Calculated properties

MgSnO2 [P4mm] | PBE+D3(BJ)+U | average volume per atom: 17.1 Å³/atom
ZrN [P63/mmc] | r²SCAN+rVV10 | average volume per atom: 12.5 Å³/atom [observed: ZrN (Fm-3m): volume 11.99 Å³/atom (diffraction)]
In2GeSiO7 [Cm] | GGA-PBE | average volume per atom: 12.9 Å³/atom
HfNb2TaC4 [R3m] | GGA-PBEsol | average volume per atom: 11.3 Å³/atom
K6CSe [R-3m] | GGA-PBEsol | average volume per atom: 43.2 Å³/atom
KBiO2 [R-3m] | r²SCAN+D3(BJ) | average volume per atom: 17.1 Å³/atom [observed: KBiO2 (C2/c): volume 18.92 Å³/atom (diffraction)]
Zr2Au2In [P4/mbm] | GGA-PBEsol | average volume per atom: 20.1 Å³/atom
GeS2 [P42/nmc] | PBE+D3(BJ) | average volume per atom: 21.9 Å³/atom [observed: GeS2 (I-42d): volume 22.88 Å³/atom (diffraction)]
Ga3AlO6 [R3] | GGA-PBEsol | average volume per atom: 9.4 Å³/atom
Sr2CaV2O6 [Imm2] | PBE+U | average volume per atom: 13.9 Å³/atom
hexagonal-diamond Ge, at 1.5 GPa | r²SCAN | average volume per atom: 22.4 Å³/atom [observed: Ge (Fd-3m) at ambient pressure: volume 22.63 Å³/atom (298 K, diffraction)]
Ti4V3N7 [C2/m] | DFT-LDA | average volume per atom: 8.7 Å³/atom